PBE gives HfSiC2 (space group P3m1) a volume per atom of 13.3 Å³/atom.

vdW-DF2 gives Co₇Pd₆Pt (space group #123) (16 GPa) a net magnetization of 1.06 μB/atom.

As measured, Pt3Sn (Pm-3m) has a formation enthalpy of -200.8 kJ/mol (298 K, direct calorimetry). MS2 gives L12 Pt3Sn (space group Pm-3m) an E_f of -0.45 eV per atom.

r2SCAN gives FeMn₅Sn₂ (space group #38) (biaxially strained by +2.4% in the (010) plane) a calculated energy band gap of 0.00 eV.

LDA gives hafnium ditelluride (space group #164) (remark: without LO-TO splitting) an ω_max(Γ) of 187 1/cm.

r2SCAN+rVV10 gives O₆Pb₂SnZr (space group #107) (remark: doubtful: it includes the strain energy of another functional's geometry) an E_f of -2.21 eV per atom.

Experimentally, unstrained TiN (cubic, Fm-3m) has a Poisson's ratio of 0.19. PBEsol gives titanium nitride (at the lattice parameters of InN) a single-crystal elastic constant C44 of 117.4 GPa and a νH of 0.117.

PET-OMat-S (machine-learned potential) gives Ag₂AlCo (space group #225) a volume per atom of 15.1 Å³/atom.

PET-OMat-S (machine-learned potential) predicts that FeMnTa (space group #38) has a bulk modulus B of 203 GPa.

Experimentally, unstrained Si (Fd-3m) has a smallest direct gap of 3.43 eV (0 K, at zone centre). r2SCANh predicts that silicon (space group #12) (under biaxial strain of +1.6% in the (001) plane, other dimensions fixed) (remark: doubtful: the step to a band edge, which was taken from another method's bands, may not hold here) has a calculated Eg (direct) of 1.032 eV.

PBEsol gives ordered Ga₀.₂₅Al₀.₇₅As (space group #164) (biaxially strained by -3.6% in the (11-20) plane) a volume per atom of 17.8 Å³/atom.

WC predicts that Cd₅Te₆Zn (space group #157) (biaxially strained by +2% in the (0001) plane) has a volume per atom of 33.4 Å³/atom.

PBEsol gives N₅Sc₃Y₂ (space group #12) (+0.8% axial strain in the [100] direction) a cell parameter a of 10.96 Å, a b-axis length of 3.266 Å, a lattice parameter c of 8.034 Å, a D_calc of 5.080 g/cm³, an avg. NN distance rNN of 2.267 Å and a shortest N nearest-neighbour distance of 2.247 Å.

LDA predicts that GeO₄Ti (space group #31) has a calculated Eg (direct) of 1.489 eV.

MS2 gives Br₆Cs₃La (space group #225) (remark: doubtful: it includes the strain energy of another functional's geometry) an E_f of -2.02 eV per atom.

PBE predicts that Al₃AsP₂ (space group #156) (-2.4% axial strain in the [0001] direction) has a lowest zone-center optical phonon frequency (negative if imaginary) of 76.56 1/cm, a mean clamped-ion dielectric constant of 8.519, a polarization-averaged long-wavelength refractive index of 2.919 and a ne − no of -0.034.